First-principles data

trigonal Li2ZrN2 (lithium zirconium nitride) in P-3m1, no. 164, +1% uniaxial strain along [11-20] by PBEsol → average volume per atom 10.0 Å³/atom
zincblende boron arsenide, at 7.5 GPa by PBEsol → average volume per atom 13.0 Å³/atom [experiment: BAs (F-43m) at ambient pressure: volume 13.63 Å³/atom (diffraction)]
cubic ordered KI0.75Br0.25 in Pm-3m, no. 221 by PBE → average volume per atom 44.3 Å³/atom
tetragonal Ru2GeTa in P4/mmm, no. 123 by PBEsol → average volume per atom 14.5 Å³/atom